Experimentally, unstrained AlAs (zincblende, F-43m) has a smallest direct gap of 3.02 eV (300 K, earlier measurement quoted from literature). Calculations on zinc-blende AlAs (-1% uniaxial strain along [111]) with GW (G0W0 from PBE) yield a calculated min. direct gap of 2.960 eV.
Calculations on tetragonal ordered Hf0.5Zr0.25Ti0.25N (#99) with PBE (remark: doubtful: it includes the strain energy of another functional's geometry) yield a ΔEf of -1.73 eV per atom.